[G0W0 from r²SCAN] Pd4Au (Immm): G0W0 electron lifetime at 2 eV = 7.0 fs, G0W0 electron inelastic mean free path at 2 eV = 8.4 nm, G0W0 electron inelastic mean free path at 5 eV = 2.91 nm, G0W0 hole lifetime at 2 eV = 1.6 fs, inelastic scattering length of holes at 2 eV in the G0W0 approximation = 0.5 nm
[r²SCAN+U] Ba4Cu2O7 (P21/c): volume = 16.1 Å3/atom
[r2SCAN] ZnGeAsP (I2₁2₁2₁, no. 24): largest eigenvalue of κ_lat (r2SCAN, phonon BTE, T = 300 K) = 23.24 W m-1 K-1, κL(isotopically pure)/κL(natural) − 1 (r2SCAN, 300 K) = 4.1 %
[anisotropic Eliashberg theory in r²SCAN] MoAlSi (P3₂12, no. 153): r2SCAN superconducting critical temperature from the anisotropic Eliashberg equations with any spin–orbit coupling (SOC) correction applied = 0.5 K
[r2SCAN] Y₄IrCd (F4̄3m, no. 216): volume = 26.4 Å3/atom
[r2SCAN] LaPtCd (Cmcm, no. 63): theoretical energy band gap = 0.00 eV
[r2SCAN] Rb₂Cr₃Te₆ (C2/m, no. 12) (remark: the magnetic order is undecided): magnetic moment per atom = 0.77 μB per atom
[r2SCAN] Ca3Ag2Sn3 (Cmcm): volume = 26.2 Å3/atom
[r2SCAN] Sr₃Sc(BO₃)₃ (R3̄, no. 148): B0 = 88 GPa
[r2SCAN] KRh2P2 (I4/mmm), (001) surface: WF = 1.14 eV
[r2SCAN] orthorhombic perovskite BTO: volume = 13.0 Å3/atom; vs experimental value: volume 12.85 Å³/atom (diffraction)
[BSE on r²SCAN] Sb₄SiS₇ (P3̄m1, no. 164): sulfur K-edge XANES linear dichroic signal = 0.19 Mb, redshift of the first sulfur K-edge peak from the conduction band onset by the Bethe-Salpeter equation = -0.7 eV
[HSE06] InAlN₂ (Pmc2₁, no. 26): theoretical smallest direct gap = 2.56 eV, theoretical band gap including spin-orbit coupling = 2.56 eV, crystallographic density Dx = 5.56 g/cm^3, energy above the convex hull of competing phases = 78 meV per atom; vs experimental value: Al0.5In0.5N (alloy, wurtzite, P63mc): optical gap 2.56 eV (film, sputtered on sapphire, degenerate n-type 10^20-10^21 cm-3, Burstein-Moss shifted)
[r2SCAN] Ba₂Sc₂O₅ (Ima2, no. 46): theoretical Kane energy at the minimum direct band gap = 0.16 eV
[HSE06] SrZrGeO₅ (C2/c, no. 15): theoretical energy band gap = 5.46 eV
[HSE06] La4MgMo2O12 (P-1), temperature: 300: fraction of the scattering of heat-carrying phonons arising from four-phonon (4ph) processes in an HSE06 Boltzmann transport calculation at 300 K = 17.6 %, Λ50 at 300 K (phonon BTE, HSE06) = 9.3 nm
[r2SCAN] TmNi₄Cd (F4̄3m, no. 216): volume = 13.8 Å3/atom
[r2SCAN] HfTi₃N (Pm, no. 6): crystallographic density Dx = 7.19 g/cm^3, energy above the convex hull of competing phases = 72 meV per atom, atomization energy per atom = 5.87 eV/atom, N(EF) = 0.51 per eV per atom
[r2SCAN] (312)-oriented ZrW₇ surface (P4/mmm, no. 123): WF = 4.04 eV
[HSE06] Zn₂OSe (I4̄2d, no. 122): valence band complexity factor Nv*K* from HSE06 = 3.8, mh* in the lightest direction (HSE06) = 1.00 m₀, maximum effective mass of holes over all directions with the HSE06 hybrid functional = 5.07 m₀, minimum vertical separation between the two highest valence bands near the VBM (HSE06) = 0.30 eV, assured Nv*K* for holes (HSE06) = 3.8, assured HSE06 hole DOS effective mass = 5.21 m₀
[r²SCANh, of the electrons alone, at long wavelengths] CaGa2Se4 (Fddd): Δn = 0.289, optical refractive index = 2.430
[r²SCAN+rVV10] (010)-oriented Hg₂CdTe₃ surface (Cc, no. 9): E_surf = 0.29 J/m^2
[G0W0 from r²SCAN (with r²SCAN's spin-orbit coupling added)] MgCd₃S₄ (P4̄3m, no. 215): theoretical direct bandgap Eg,dir (G0W0 with SOC) = 3.10 eV, theoretical minimum direct gap minus fundamental gap from G0W0 with spin-orbit coupling = 0.00 eV
[r²SCAN with the gap of HSE06, with independent particles] chalcopyrite copper aluminium diselenide (I4̄2d, no. 122): maximum principal index of refraction at λ = 1550 nm = 2.55